{"formula": "hexagonal ordered Hf0.5Zr0.5N", "sg": "P-6m2", "xc": "PET-OMAD-S (machine-learned potential)", "volume [Å³/atom]": 11.5}
{"formula": "ferroelectric orthorhombic ZrO2", "xc": "rigid-ion Morse (force field)", "volume [Å³/atom]": 11.4, "expt.": "volume = 11.28 Å³/atom (diffraction)"}
{"formula": "monoclinic ordered In0.25Ga0.5Al0.25Sb0.75As0.25", "sg": "Cm", "xc": "PET-OMAD-S (machine-learned potential)", "volume [Å³/atom]": 28.6}
{"formula": "α-NiS", "sg": "P63/mmc", "xc": "PBE", "volume [Å³/atom]": 13.4, "expt.": "volume = 13.60 Å³/atom (diffraction)"}
{"formula": "chalcopyrite ZnSnSb2", "xc": "PBEsol", "volume [Å³/atom]": 30.8}
{"formula": "hexagonal Hf3AsPS3", "sg": "P-6", "xc": "optB88-vdW", "volume [Å³/atom]": 20.1}
{"formula": "trigonal ScGe2SbS5", "sg": "P3m1", "xc": "rev-vdW-DF2", "volume [Å³/atom]": 21.4}
{"formula": "monoclinic BiSbSeTe2", "sg": "C2/m", "xc": "PET-OMAD-S+D3(BJ) (machine-learned potential)", "volume [Å³/atom]": 28.9}
{"formula": "trigonal Ru2CoRh3", "sg": "P3m1", "xc": "PBEsol", "volume [Å³/atom]": 13.0}
{"formula": "Bi4Se3S3", "sg": "P2/m", "xc": "SevenNet-l3i5+D3(BJ) (machine-learned potential)", "volume [Å³/atom]": 26.8}
{"formula": "Cs2PtH3F3", "sg": "Fmm2", "xc": "PBEsol", "volume [Å³/atom]": 18.8}
{"formula": "hexagonal ordered GaTe0.5Se0.5", "sg": "P-6m2", "xc": "PBEsol+D3", "volume [Å³/atom]": 26.6}
{"formula": "monoclinic TiTaSi4", "sg": "C2/m", "xc": "PBE", "volume [Å³/atom]": 14.7}
{"formula": "Li2Ag5", "sg": "C2/m", "xc": "PBE", "volume [Å³/atom]": 17.0}
{"formula": "orthorhombic YSc2InN4", "sg": "Pmmm", "xc": "MACE-MPA-0 (machine-learned potential)", "volume [Å³/atom]": 12.7}
{"formula": "tetragonal ordered PbTe0.5Se0.5", "sg": "P4/mmm", "xc": "PBEsol", "volume [Å³/atom]": 30.8}
{"formula": "tetragonal ordered CdTe0.5Se0.5", "sg": "P-4m2", "xc": "PW91", "volume [Å³/atom]": 32.5}
{"formula": "rhombohedral B2CS", "sg": "R3m", "xc": "PBEsol", "volume [Å³/atom]": 8.9}
{"formula": "cubic perovskite SrSnO3", "xc": "r2SCAN", "volume [Å³/atom]": 13.5, "expt.": "SrSnO3 (Pnma): volume = 13.07 Å³/atom (diffraction)"}
{"formula": "stannite-type CuZn2GaS4", "xc": "PBE", "volume [Å³/atom]": 19.8, "expt.": "volume = 19.03 Å³/atom (299 K, diffraction)"}
{"formula": "Cd3ZnS2Se2", "sg": "Pmm2", "xc": "PET-OMAD-S (machine-learned potential)", "volume [Å³/atom]": 24.9}
{"formula": "breithauptite (NiSb)", "xc": "PBEsol", "volume [Å³/atom]": 16.8, "expt.": "volume = 17.28 Å³/atom (diffraction)"}
{"formula": "1T-HfS2", "sg": "P-3m1", "xc": "PBE+D3(BJ)", "volume [Å³/atom]": 21.5}
{"formula": "orthorhombic B3N2As", "sg": "Imm2", "xc": "PBE", "volume [Å³/atom]": 8.3}
{"formula": "alpha-SnO", "sg": "P4/nmm", "xc": "PBE+D3(BJ)", "volume [Å³/atom]": 17.5, "expt.": "volume = 17.48 Å³/atom (diffraction)"}
{"formula": "TiNiSi", "sg": "P-62m", "xc": "r2SCAN", "volume [Å³/atom]": 13.0, "expt.": "TiNiSi (Pnma): volume = 13.19 Å³/atom (diffraction)"}
{"formula": "Ag4LiZn3", "sg": "Im-3m", "xc": "PET-OMat-S (machine-learned potential)", "volume [Å³/atom]": 16.0}
{"formula": "HfRhGa", "sg": "P-62m", "xc": "PET-OMAD-S (machine-learned potential)", "volume [Å³/atom]": 16.3}
{"formula": "Sr2MgB2O6", "sg": "C2/m", "xc": "r2SCAN", "volume [Å³/atom]": 11.3, "expt.": "volume = 11.35 Å³/atom (113 K, diffraction)"}
{"formula": "zincblende AlSb", "xc": "r2SCAN", "volume [Å³/atom]": 29.6, "expt.": "volume = 28.86 Å³/atom (diffraction)"}
{"formula": "trigonal PbSbAsO6", "sg": "P312", "xc": "PBE", "volume [Å³/atom]": 14.7}
{"formula": "monoclinic Ir2SbAsS2", "sg": "P21", "xc": "PET-MAD-S 1.6 (machine-learned potential)", "volume [Å³/atom]": 17.6}